1. Al2PSb (P3m1), at 2 GPa: DFT (PBE) conduction-band effective mass 0.17 mₑ
2. Ni3Si (Pm-3m): PET-MAD-S 1.6 (machine-learned potential) V/N 10.4 Å3/atom
3. half-Heusler LuAuSn, on the lattice of ScAuSn: WC (remark: doubtful: the gap is so narrow that the bands may be crossed or inverted) calculated VBM–CBM gap 0.02 eV
4. wurtzite ZnS (P63mc): WC conduction-band effective mass 0.17 mₑ [experiment: electron mass 0.28 m_e (experimental value quoted from Madelung's 1992 compilation)]
5. ordered Li2Se0.75S0.25 (Pm-3m): PET-OMAD-S (machine-learned potential) V/N 16.9 Å3/atom
6. Al2GaP2As (I-4m2): DFT (PBEsol) elastic tensor component C13 60.08 GPa, elastic tensor component C33 123.4 GPa, elastic tensor component C44 57.99 GPa, Voigt-Reuss-Hill Poisson ratio ν_VRH 0.264, Vickers hardness H_V from an empirical formula 6.843 GPa, v_L (polycrystal) 6.436 km s⁻¹
7. SnGe4Si (I-4m2): LAK (remark: doubtful: it includes the strain energy of another functional's geometry) E_form 0.08 eV per atom
8. AlB2-type MgB2 (P6/mmm): DFT (PBEsol) (remark: doubtful) elastic tensor component C44 72.02 GPa, Voigt-Reuss-Hill Poisson ratio ν_VRH 0.189 [experiment: Poisson's ratio 0.183 (ceramic, resonant ultrasound spectroscopy)]
9. WMo2 (I4/mmm): DFT (PBEsol) ρ_ph(300 K) in the ab plane 5.683 μΩ cm, e-ph resistivity at 300 K (I ∥ c) 5.808 μΩ cm, electron-phonon coupling strength λ 0.377, electronic MFP λ_e (T = 300 K) 13.32 nm
10. hcp Hf (P63/mmc), +6.75% shear strain between [1-100] and [11-20]: DFT (PBE) (remark: without LO-TO splitting) highest optical phonon frequency at Γ 93 cm⁻¹
11. AlB2-type YB2, -1.2% biaxial strain in the (0001) plane: DFT (PBE) V/N 11.9 Å3/atom [experiment: unstrained YB2 (P6/mmm): volume 11.98 Å³/atom (diffraction)]
12. AlB2N2P (I-4m2), -1.2% uniaxial strain along [100]: DFT (LDA) hole eff. mass (directional harmonic avg.) 0.357 mₑ, elastic strain energy 1.901 meV/atom, tension-positive uniaxial stress -5.438 GPa
13. half-Heusler TiPdSn: B3PW91 calculated lowest direct bandgap 2.176 eV
14. rock-salt CaSe (Fm-3m): DFT (PBEsol) mass density 3.913 g cm⁻³, average nearest-neighbor distance 2.934 Å, cell length a 5.868 Å, average nearest-neighbor distance at the 6-coordinate Ca site 2.934 Å [experiment: density 3.82 g/cm³, a = 5.924 Å (rock salt)]
15. TaWAl6 (Cmmm): DFT (r2SCAN) bulk modulus 151 GPa
16. NaYSe2 (R-3m), -2.4% biaxial strain in the (0001) plane: PET-OMAD-S (machine-learned potential) V/N 24.2 Å3/atom